DFT results

[r²SCAN+rVV10] palladium hydride (PdH) [F-43m]: calculated bandgap energy = 0.00 eV [observed: PdH (Fm-3m): band gap 0 eV (a metal, no gap)]
[r²SCAN+rVV10] Bi5Fe3O12 [P1]: calculated bandgap energy = 1.68 eV